Computed values

At the PET-MAD-S 1.6 (machine-learned potential) level, ordered PbS₀.₄Se₀.₂Te₀.₄ (space group R3̄m) shows an elastic tensor component C44 of 37.81 GPa, a νH of 0.286, a longitudinal sound speed in the polycrystalline material of 3.161 km s⁻¹, a vt (polycrystal) of 1.730 km s⁻¹ and an elastic Debye temperature θD of 183.7 K.
At the PET-OMat-S (machine-learned potential) level, ZrTi2V6 (space group C2/m) shows a wavenumber of the lowest-lying optical phonon at the Brillouin zone centre (negative if imaginary) of 66.64 cm-1.
At the DFT-HSE06 level, Hf3VRh4 (space group I4/mmm) shows a calculated VBM–CBM gap of 0.0 eV.
According to DFT-r2SCAN, La₂Cu₂O₅ (space group Pbam) (ε_biax = +1.6% in the (100) plane, all other strains zero) has a density of states N(E) averaged over approximately EF ± 0.4 eV of 0.238 states/eV per atom, an E_strain of 5.737 meV per atom and an average in-plane stress (tensile positive) of 4.491 GPa.
According to BEEF-vdW, GeGaBiSe (space group P3m1) has an elastic tensor component C33 of 18.04 GPa, an elastic tensor component C44 of 8.38 GPa and a νH of 0.256.
According to DFT-r2SCAN, CoGe₄ (space group P3₁21) has a density of states N(E) averaged over approximately EF ± 0.4 eV of 0.221 states/eV per atom, a Hill-averaged shear modulus GH of 63.98 GPa, a VRH Young's modulus of 158.8 GPa, an elastic tensor component C11 of 183.6 GPa, an elastic tensor component C12 of 69.04 GPa and an elastic tensor component C13 of 49.41 GPa.
At the DFT-HSE06 level, La₂Ir₃CuTl₄ (space group P4̄m2) shows a wavenumber of the lowest-lying optical phonon at the Brillouin zone centre (negative if imaginary) of 14.09 cm-1.
At the r2SCAN+rVV10 level, Li₂GeI₄ (space group I4/mmm) shows a formation energy from the elements of -0.9 eV/atom.
At the DFT-r2SCAN level, ZrTiMn2Co2 (space group Imm2) (remark: doubtful: it includes the strain energy of another functional's geometry) shows an energy relative to the ordered P4̄m2 structure of 0.233 meV per atom.
According to MACE-MPA-0 (machine-learned potential), FeRh4ZnIn2 (space group P4/mmm) has an elastic tensor component C44 of 88.10 GPa, a νH of 0.344, a longitudinal sound speed in the polycrystalline material of 4.816 km s⁻¹, a vt (polycrystal) of 2.346 km s⁻¹ and an elastic Debye temperature θD of 315.2 K.
In the lab, C16H6F4N2O2 (P21/c) at ambient pressure shows a volume of 10.29 Å³/atom (100 K, diffraction). At the r2SCAN+D3(BJ)-ATM level, C₁₆H₆F₄N₂O₂ (space group P2₁/c) (at 6 GPa) shows a cell volume per atom of 8 Å³ per atom.
At the DFT-r2SCAN level, BaSrAgSb (space group F4̄3m) shows a CBM effective mass of 0.16 m₀.
At the BEEF-vdW level, NbMoSeTe₃ (space group P6̄m2) (-2.25% axial strain along [11̄00] at fixed cross-section) shows a density of states N(E) averaged over approximately EF ± 0.4 eV of 0.639 states/eV per atom, an E_strain of 4.352 meV per atom and a uniaxial tensile stress (negative in compression) of -2.221 GPa.
At the DFT-r2SCAN level, Sc6TeO12 (space group R-3) shows a calculated VBM–CBM gap of 4.3 eV.
At the DSH level, LiAlSe₂ (space group Fdd2) shows an optical transition energy (median) of 7.966 eV.
At the DFT (LDA) level, CsVCl₆ (space group F4̄3m) shows a CBM effective mass of 1.20 m₀.
At the OFR2 level, Mg2Ga (space group P-62c) (at 8 GPa) shows a density of states N(E) averaged over approximately EF ± 0.4 eV of 0.301 states/eV per atom.
At the DFT-HSE06 level, MnCoF6 (space group R-3) shows a calculated VBM–CBM gap of 2.2 eV.
At the r2SCAN+rVV10 level, Zr₈Cr (space group I4/mmm) shows a density of states N(E) averaged over approximately EF ± 0.2 eV of 1.436 states/eV per atom.
At the DFT-HSE06 level, Ga2Sn4BiAs (space group Aem2) (remark: doubtful: it includes the strain energy of another functional's geometry) shows a formation energy from the elements of 0.0 eV/atom.
According to r2SCAN+D3(BJ), C₃₂H₃₄N₂O₂Se₂ (space group P1̄) has a calculated lowest direct bandgap of 0.993 eV.
At the DFT-r2SCAN level, Ag₂Te₂S (space group C2/m) (-3% [010] uniaxial strain) shows a longest center-to-vertex distance in the S coordination polyhedron of 2.673 Å and an avg. transverse strain εT of 1.164 %.
At the DFT-HSE06 level, ordered Hg₀.₁₂₅Mg₀.₈₇₅S₀.₇₅Se₀.₂₅ (space group P3m1) shows a cell volume per atom of 24 Å³ per atom.
At the TASK level, PbTaNO2 (space group P4mm) shows a calculated VBM–CBM gap of 2.0 eV.
In experiments on NaCuZrS3 (Cmcm), the band gap is 1.4 eV (powder, diffuse reflectance). According to N12, NaCuZrS₃ (space group Cmcm) has a calculated lowest direct bandgap of 0.720 eV.
At the SevenNet-l3i5 (machine-learned potential) level, rutile VO₂ (space group P4₂/mnm) (+2.4% axial strain along [110] at fixed cross-section) shows an E_strain of 8.060 meV per atom and a uniaxial tensile stress (negative in compression) of 10.03 GPa.
At the DFT-r2SCAN level, HfFe₂Ge (space group Fm3̄m) shows a unit-cell parameter a of 5.926 Å, a ρ_calc of 11.58 g/cc and an average nearest-neighbor distance of 2.566 Å.
At the DFT-r2SCAN level, In₂Al₂N₃Sb (space group R3m) shows a density of states N(E) averaged over approximately EF ± 0.2 eV of 0.173 states/eV per atom.
According to DFT-HSE06, IrAuS₄ (space group P2/m) (under biaxial strain of +0.75% in the (001) plane) has a unit-cell parameter a of 4.568 Å, a lattice constant b of 3.577 Å, a c lattice constant of 7.005 Å, a ρ_calc of 7.506 g/cc, an average nearest-neighbor distance of 2.282 Å and a shortest bond length from Ir to its first coordination sphere of 2.363 Å.
At the DFT (LDA) level, UReB₄ (space group Cmmm) (remark: doubtful: it includes the strain energy of another functional's geometry) shows a formation energy from the elements of -0.5 eV/atom.
According to HSE06+D3(BJ), Ag₂IrI₆ (space group R3̄) has a calculated VBM–CBM gap of 0.0 eV.
At the DFT-r2SCAN level, gamma′-Pt₃Al (ε_biax = +1.6% in the (110) plane, all other strains zero) shows a density of states N(E) averaged over approximately EF ± 0.2 eV of 0.685 states/eV per atom, an average Fermi velocity of 3.906 10⁵ m/s, an E_strain of 12.92 meV per atom and an average in-plane stress (tensile positive) of 8.283 GPa.